Simulation summary

1. hexagonal NiSe (space group P63/mmc): r²SCAN+rVV10 max. atomic moment 1.12 μ_B, magnetization 0.00 T, energy by which FM order is favored over the best competing order -161 meV per magnetic atom
2. Bi2F8Sr (space group R-3m, No. 166): PBE0 mean atomic volume 13.9 Å³/atom
3. Cs2NaAgCl6 (space group Fm-3m): r2SCAN mean atomic volume 29.0 Å³/atom
4. Eu2FeP2 (space group P-3m1, No. 164): r²SCAN+rVV10 (remark: the magnetic order is undecided) net spin moment 2.01 μB per atom
5. Br6MnRb2 (space group Fm-3m, No. 225): r²SCAN+U energy by which FM order is favored over the best competing order -5.2 meV per magnetic atom
6. F6KMnRb2 (space group I4/mmm, No. 139): r²SCAN+U mean atomic volume 17.4 Å³/atom
7. ZnFe2Se4 (space group I-4): HSE06 mean atomic volume 24.5 Å³/atom
8. NaYS2 (space group R-3m): r²SCAN+rVV10 net spin moment 0.00 μB per atom
9. Bi2HgK4 (space group R-3m, No. 166): PBE mean atomic volume 48.3 Å³/atom
10. ditellurium bromide (Te2Br) (space group I4/mmm, No. 139): HSE06 calculated VBM–CBM gap 0.00 eV; vs experiment: Te2Br (phase not stated): band gap 0.6 eV (single crystal, electrical conductivity vs temperature)
11. Ba2BiInO6 (space group Fm-3m): r2SCAN energy required to liberate one O2 molecule 2.81 eV per molecule, first-step weight loss due to O2 release 1.8 %
12. Fe3Te (space group Pmmn): r²SCAN+rVV10 (remark: the magnetic order is undecided) net spin moment 2.03 μB per atom
13. Ta2CN (space group R3m): r2SCAN E_form -0.90 eV atom⁻¹
14. Mn2HfZrO6 (space group R3): r2SCAN theoretical density 6.56 g/cm3, ΔE vs. competing phases 36 meV atom⁻¹, E_coh 6.54 eV atom⁻¹
15. BiO6OsSr2 (space group C2/m, No. 12): r2SCAN calculated VBM–CBM gap 1.03 eV
16. FeNbSi (space group Pnma, No. 62): PBEsol theoretical density 7.44 g/cm3, electronic density of states at the Fermi level N(E_F) 0.84 per eV per atom
17. Cd2IP3 (space group C2/c, No. 15): r²SCAN+rVV10 theoretical density 5.17 g/cm3, ΔE vs. competing phases -15 meV atom⁻¹, E_coh 2.78 eV atom⁻¹
18. Zr3V2ZnSb3 (space group P63/mcm): PBE mean atomic volume 19.2 Å³/atom
19. Ge2O7PdSr2 (space group C2/c, No. 15): r2SCAN theoretical density 5.17 g/cm3, ΔE vs. competing phases 152 meV atom⁻¹, E_coh 4.99 eV atom⁻¹
20. cesium carbonate (Cs2CO3) (space group P21/c, No. 14): r2SCAN calculated E_g^dir 4.01 eV
21. AgF6LiZn2 (space group Immm, No. 71), ion: Li, by: vacancy: the learned potential PET-MAD (on structures that it relaxed and DFT didn't) Li vacancy migration barrier from a machine-learned potential 0.33 eV, MLIP migration energy for three-dimensional vacancy-mediated Li diffusion 1.66 eV
22. Ca2CdSb2 (space group Pnma, No. 62): PBE net spin moment 0.00 μB per atom
23. F6KLi2Mn (space group R-3, No. 148): r²SCAN+U mean atomic volume 11.9 Å³/atom
24. Co2Hf2Sn (space group P4/mbm, No. 127): r2SCAN E_form -0.37 eV atom⁻¹
25. KO3Ru (space group Pm-3m, No. 221): r2SCAN theoretical density 5.35 g/cm3, ΔE vs. competing phases 50 meV atom⁻¹, E_coh 4.50 eV atom⁻¹
26. Al2MgO6Ti (space group R3, No. 146): G0W0@r²SCAN calculated smallest vertical QP gap minus fundamental QP gap (G₀W₀ without e–h interaction) 0.05 eV
27. F6NiPt (space group R-3, No. 148): r²SCAN+U mean atomic volume 12.0 Å³/atom; vs experiment: volume 12.00 Å³/atom (diffraction)
28. H6LiReSr2 (space group Fm-3m, No. 225): PBE theoretical density 5.48 g/cm3, ΔE vs. competing phases 12 meV atom⁻¹, E_coh 3.05 eV atom⁻¹
29. GeNBr (space group Pca21): r²SCAN+D4 net spin moment 0.00 μB per atom
30. MgAuF7 (space group Imma): r2SCAN net spin moment 0.00 μB per atom
31. ordered Hf0.5Zr0.5O2 (space group P21, No. 4): r2SCAN net spin moment 0.00 μB per atom
32. CuFOTl (space group Ima2, No. 46): r2SCAN max. AM spin splitting 0.14 eV, average altermagnetic (AM) splitting of opposite-spin bands 0.031 eV, energy of the lowest non-altermagnetic order relative to the lowest altermagnetic order 1.0 meV per magnetic atom